DFT results

LAK run on tetragonal Ba3ZrSn2O9 in P4/mmm finished: electron effective mass m* = 0.30 m₀
PBE run on rhombohedral Y3LuO6 in R3, biaxially strained by +2.4% in the (0001) plane finished: calculated Eg = 4.0 eV
PBE0@PBE run on monoclinic AuTeI in P2_1/c finished: calculated minimum direct band gap = 2.057 eV [experimental value: optical gap 0.9 eV (approximate value, spectral reflectance)]
r²SCAN run on cubic Cs2RbBiF6 in Fm-3m finished: a = 9.810 angstrom, mass density = 4.744 g cm⁻³, average nearest-neighbor distance ⟨dNN⟩ = 2.539 angstrom, shortest bond length from Cs to its first coordination sphere = 3.474 angstrom, longest Cs–neighbour distance in the first coordination sphere = 3.474 angstrom [experimental value: a = 9.72 Å (diffraction)]
MACE-MPA-0 (machine-learned potential) run on orthorhombic Sc3AlN4 in Cmmm finished: E − E(I4/mmm ordering) = -25.18 meV per atom
HSEsol run on cubic Mg2HfZrO6 in Fm-3m finished: calculated minimum direct band gap = 2.059 eV
PET-MAD-S 1.6 (machine-learned potential) run on rhombohedral TiGe in R-3m finished: volume per atom = 16 Å^3/atom
MACE-MPA-0 (machine-learned potential) run on cubic Cs2CuF6 in Fm-3m finished: volume per atom = 23 Å^3/atom [experimental value: volume 19.41 Å³/atom (diffraction)]
LDA (VWN) run on tetragonal SrRuO3 in I4/mcm finished: N(E) within ~0.2 eV of EF = 0.721 states/eV per atom, degree of spin polarisation around EF = -9.99 %, maximum spin magnetic moment on a single atom = 0.749 μB [experimental value: SrRuO3 (Pnma): ordered moment 1.4 μB (for Ru, at a low temperature, by neutron diffraction, on a powder)]
PET-OMAD-S (machine-learned potential) run on hexagonal Au2Nb3S6Te in P-62m finished: E_f = -0.9 eV per atom
PBEsol run on tetragonal NaTi2CAs in P4mm, [100] axis strained by -3.6%, remaining dimensions unchanged (remark: doubtful) finished: N(E) within ~0.2 eV of EF = 0.480 states/eV per atom
PBE run on SnP2S6, sheet, +1% biaxial strain in its plane finished: average nearest-neighbor distance ⟨dNN⟩ = 2.114 angstrom, out-of-plane distance between the outermost atoms = 3.378 angstrom, shortest bond length from Sn to its first coordination sphere = 2.626 angstrom, longest Sn–neighbour distance in the first coordination sphere = 2.626 angstrom
PBE run on orthorhombic BiVO4 finished: VRH shear modulus G = 31.74 GPa, Young's modulus (Voigt–Reuss–Hill average) = 83.42 GPa
PBE run on beta-Sn3N4 in P6_3/m, [0001] axis strained by +3%, remaining dimensions unchanged finished: average nearest-neighbor distance ⟨dNN⟩ = 2.069 angstrom, shortest bond length from N to its first coordination sphere = 2.057 angstrom, longest N–neighbour distance in the first coordination sphere = 2.086 angstrom
PBE run on trigonal GeSi9C2 in P3m1, biaxially strained by +0.75% in the (0001) plane finished: a = 3.676 angstrom, length of lattice vector c = 18.27 angstrom, mass density = 2.714 g cm⁻³, average nearest-neighbor distance ⟨dNN⟩ = 2.169 angstrom, shortest bond length from Ge to its first coordination sphere = 2.338 angstrom, longest Ge–neighbour distance in the first coordination sphere = 2.413 angstrom
PBEsol run on hexagonal Ru2Ga in P6_3/mmc finished: N(E) within ~0.2 eV of EF = 1.086 states/eV per atom, degree of spin polarisation around EF = -3.99 %, maximum spin magnetic moment on a single atom = 0.860 μB
non-SCC DFTB (tight binding) run on alpha-quartz SiO2 in P3121, +1% biaxial strain in the (11-20) plane finished: energy relative to the unstrained structure = 0.559 meV per atom, mean biaxial stress (tension positive) = 0.729 GPa
MACE-MPA-0 (machine-learned potential) run on tetragonal Ge3C in P-4m2, biaxially strained by +2.4% in the (110) plane finished: energy relative to the unstrained structure = 7.585 meV per atom, mean biaxial stress (tension positive) = 2.891 GPa
PET-OMat-S (machine-learned potential) run on Zn4SeS3 in P-43m finished: bulk modulus B0 = 66 GPa
PBEsol run on FeBiSbTe4, ultrathin sheet finished: total magnetic moment per atom = 0.5 μ_B/atom
PBEsol run on W2Mo5N7 in P-6m2 finished: N(E) within ~0.4 eV of EF = 0.541 states/eV per atom
PBE+D3(BJ) run on 2H-WSe2, +2% strain applied along the [11-20] axis finished: length of lattice vector c = 12.75 angstrom, mass density = 9.399 g cm⁻³, average nearest-neighbor distance ⟨dNN⟩ = 2.531 angstrom, shortest bond length from Se to its first coordination sphere = 2.531 angstrom, longest Se–neighbour distance in the first coordination sphere = 2.546 angstrom, average strain perpendicular to the loading direction = -0.343 % [experimental value: unstrained WSe2 (2H, P63/mmc): a = 3.282, c = 12.937 Å; unstrained WSe2 (P63/mmc): density 9.2 g/cm³]
PBE run on monoclinic PdSb2 in C2/c, (001)-plane biaxial strain: -3.6%, cell clamped out of plane finished: calculated Eg = 0.2 eV [experimental value: unstrained PdSb2 (Pa-3): band gap 0 eV (a metal, no gap)]
rVV10 run on rhombohedral GeSb2Te4 in R-3m finished: volume per atom = 32 Å^3/atom
PBE+rVV10L run on orthorhombic HfSnS4 in Imma finished: electron effective mass m* = 0.18 m₀
LDA run on orthorhombic Ti3Nb2C2N3 in Imm2 (remark: doubtful: it includes the strain energy of another functional's geometry) finished: E_f = -1.4 eV per atom
r2SCAN+D3(BJ)-ATM run on tetragonal chalcocite (Cu2S), +0.5% strain applied along the [110] axis finished: volume per atom = 14 Å^3/atom [experimental value: unstrained Cu2S (P43212): volume 15.02 Å³/atom (diffraction)]
GFN1-xTB (tight binding) run on rhombohedral Ti2CN in R-3m, biaxially strained by +2% in the (0001) plane finished: volume per atom = 10 Å^3/atom
PET-OMAD-S (machine-learned potential) run on monoclinic Ca4SnPbO8 in P2/m, biaxially strained by -2% in the (100) plane finished: volume per atom = 13 Å^3/atom
WC run on orthorhombic NaLuTi2O6 in Amm2, at 2.5 GPa finished: volume per atom = 11 Å^3/atom
PET-OMAD-S (machine-learned potential) run on ZrTiSn2S8, sheet, +2% biaxial strain in its plane finished: energy relative to the unstrained structure = 7.228 meV per atom, mean normal membrane stress (tension positive) = 1.487 N/m
PBEsol run on rhombohedral Mg6CuO7 in R-3m finished: maximum spin magnetic moment on a single atom = 0.624 μB